Computed values

According to r2SCAN, Ta₃AlC₂ (P6₃/mmc, No. 194) (uniaxial strain ε = -0.75% along [0001]) has a unit-cell edge length a of 3.095 Å, a cell length c of 19.06 Å, a mass density of 12.47 g/cm^3, a mean nearest-neighbor separation of 2.299 Å, a minimum distance from Al to its nearest neighbors of 2.834 Å and a maximum first-shell bond length around aluminum of 3.095 Å. When unstrained Ta3AlC2 (P63/mmc) is measured, a = 3.09, c = 19.135 Å (293 K, diffraction) and the density is 12.2 g/cm³ (theoretical density from lattice parameters).
At the r2SCAN level, Cd₂ZnSe₃ (I4̄m2, No. 119) (biaxially strained by +3% in the (001) plane) shows a unit-cell edge length a of 4.335 Å, a cell length c of 17.35 Å, a mass density of 5.368 g/cm^3, a mean nearest-neighbor separation of 2.582 Å, a minimum distance from Se to its nearest neighbors of 2.507 Å and a maximum first-shell bond length around selenium of 2.659 Å.
At the r2SCAN level, rock-salt barium sulphide (under 2 GPa) shows a unit-cell edge length a of 6.335 Å, a mass density of 4.425 g/cm^3, a mean nearest-neighbor separation of 3.168 Å, a minimum distance from Ba to its nearest neighbors of 3.168 Å, a maximum first-shell bond length around barium of 3.168 Å and a relative volume change of -3.987 %. Measurements on BaS (Fm-3m) at ambient pressure find a density of 4.25 g/cm³ (given as specific gravity). Measurements on BaS (rocksalt, Fm-3m) at ambient pressure find a = 6.37 Å (298 K).
At the PBEsol level, ruthenium metal (Ru) (under 10 GPa) shows a unit-cell edge length a of 2.667 Å, a cell length c of 4.208 Å, a mass density of 12.95 g/cm^3, a mean nearest-neighbor separation of 2.607 Å, a minimum distance from Ru to its nearest neighbors of 2.607 Å and a maximum first-shell bond length around ruthenium of 2.667 Å. When Ru (P63/mmc) at ambient pressure is measured, a = 2.71 Å (surface lattice constant of (0001)) and the density is 12.45 g/cm³ (wrought metal).
According to PBEsol, PtFe (R3̄m, No. 166) (biaxially strained by -3% in the (0001) plane) (remark: not the ground state) has a unit-cell edge length a of 2.604 Å, a cell length c of 26.18 Å, a mass density of 16.27 g/cm^3, a mean nearest-neighbor separation of 2.540 Å, a minimum distance from Pt to its nearest neighbors of 2.604 Å and a maximum first-shell bond length around platinum of 2.902 Å. As measured, unstrained PtFe (tetraferroplatinum, P4/mmm) has a density of 15.07 g/cm³.
According to PBEsol, CrCoBr₄ (Cmmm, No. 65) (under 6 GPa) has a unit-cell edge length a of 8.053 Å, a b-axis lattice constant of 8.214 Å, a cell length c of 3.697 Å, a mass density of 5.847 g/cm^3, a mean nearest-neighbor separation of 2.437 Å and a minimum distance from Co to its nearest neighbors of 2.444 Å.
At the PBE+D3(BJ) level, CuSb₂GaTe₅ (P3m1, No. 156) (biaxially strained by +3.6% in the (0001) plane) shows a unit-cell edge length a of 4.278 Å, a cell length c of 15.66 Å, a mass density of 6.790 g/cm^3, a mean nearest-neighbor separation of 2.924 Å, a minimum distance from Te to its nearest neighbors of 2.783 Å and a maximum first-shell bond length around tellurium of 3.139 Å.
According to PBE, SnWO₅ (Pmn2₁, No. 31) (uniaxial strain ε = +1.5% along [100]) has a unit-cell edge length a of 3.874 Å, a b-axis lattice constant of 3.892 Å, a cell length c of 13.53 Å, a mass density of 6.227 g/cm^3, a mean nearest-neighbor separation of 1.901 Å and a minimum distance from Sn to its nearest neighbors of 1.952 Å.